DFT results

MACE-MPA-0 (machine-learned potential) run on Ta2Sb (P63/mmc) finished: average volume per atom = 19.0 Å³ per atom
DFT-PBEsol run on cubic CoZrF6, +2% biaxial strain parallel to (110) finished: average volume per atom = 16.5 Å³ per atom [lab value: unstrained CoZrF6 (Fm-3m): volume 15.93 Å³/atom (diffraction)]
DFT-PBEsol run on RbN2 (I4/mmm), +1.5% biaxial strain in the (100) plane (remark: without LO-TO splitting) finished: highest Γ-point phonon frequency = 1957 1/cm
PET-OMat-S (machine-learned potential) run on PbHgS2 (R3m) finished: average volume per atom = 31.4 Å³ per atom
PBEsol0 run on Ga3As2Sb (I-4m2) finished: calculated electronic band gap = 1.40 eV
DFT-HSE06 run on In2GaP3 (P3m1) finished: calculated direct gap E_g,dir = 1.248 eV
GLLB-SC run on PbZnSSe (R3m), lattice parameters set to CdZnSSe values finished: electron band mass = 0.42 m₀
DFT-r2SCAN run on K2CoGaF7 (Imma) finished: largest atomic spin magnetic moment = 2.780 μ_B
r²SCAN+D3(BJ) run on Mo2SSe3 (Pmn21), -2.4% biaxial strain parallel to (001) finished: direction-averaged hole mass m_h (harmonic mean) = 1.040 m₀, strain energy E_s = 18.48 meV per atom, average in-plane stress (tensile positive) = -6.286 GPa
DFT-PBE run on CuAlSSe (R3m) finished: lowest zone-center optical phonon frequency (negative if imaginary) = 54.81 1/cm
DFT (LDA) run on Ga4P3As (P-4m2), -0.8% biaxial strain in the (001) plane finished: lowest zone-center optical phonon frequency (negative if imaginary) = 71.80 1/cm
MACE-MPA-0 (machine-learned potential) run on WTaAl4 (Imma) finished: bulk modulus = 159 GPa
DFT-PBEsol run on Ga4P2AsSb (I-4) finished: calculated direct gap E_g,dir = 0.685 eV
SevenNet-l3i5 (machine-learned potential) run on PtCu4 (Immm) finished: E_f = -0.09 eV atom⁻¹
rev-vdW-DF2 run on GaAlBN3 (P3m1) finished: average volume per atom = 13.6 Å³ per atom
PET-OMAD-S (machine-learned potential) run on Mg3Cu3Bi4 (P-43m) finished: arithmetic mean of the Voigt and Reuss shear moduli = 3.58 GPa, Hill-averaged Young's modulus = 10.48 GPa, elastic constant C11 = 49.17 GPa, elastic constant C12 = 44.96 GPa, elastic constant C44 = 5.12 GPa
DFT-PBE run on RuCoTiSi6 (Imm2) finished: mass per unit volume = 4.784 g/cc, unit cell dimension a = 3.699 Å
DFT-PBE run on B3NP2 (P3m1) finished: direction-averaged hole mass m_h (harmonic mean) = 0.356 m₀, arithmetic mean of the Voigt and Reuss shear moduli = 144.6 GPa, Hill-averaged Young's modulus = 346.0 GPa, elastic constant C11 = 368.6 GPa, elastic constant C12 = 121.3 GPa
PET-OMat-S (machine-learned potential) run on Y2Ru3Fe3Si4 (P2/m) finished: arithmetic mean of the Voigt and Reuss shear moduli = 83.39 GPa, Hill-averaged Young's modulus = 212.1 GPa
SevenNet-0 (machine-learned potential) run on body-centered cubic Mo finished: arithmetic mean of the Voigt and Reuss shear moduli = 15.98 GPa, Hill-averaged Young's modulus = 46.94 GPa, elastic constant C11 = 321.0 GPa, elastic constant C12 = 217.3 GPa, elastic constant C44 = 5.19 GPa [lab value: shear modulus 122 GPa (298 K), Young's modulus 343 GPa (bcc), C11 460 GPa (single crystal, 293 K, ultrasonic), C12 176 GPa (single crystal, 293 K, ultrasonic), C44 109.2 GPa (bcc, 298 K)]
r²SCAN+D3(BJ) run on Hg3Bi2S2Cl8 (C2/m), -1% biaxial strain in the (001) plane finished: strain energy E_s = 1.025 meV per atom, average in-plane stress (tensile positive) = -0.538 GPa
SCAN run on Pb8S6SeTe (R-3m) finished: E_f = -0.59 eV atom⁻¹
r²SCAN+rVV10 run on LuPtBi (P42/mmc) (remark: doubtful: it includes the strain energy of another functional's geometry) finished: E_f = -0.79 eV atom⁻¹
GFN1-xTB (tight binding) run on B4N3As (Pmm2), -0.5% biaxial strain parallel to (100) finished: average volume per atom = 7.6 Å³ per atom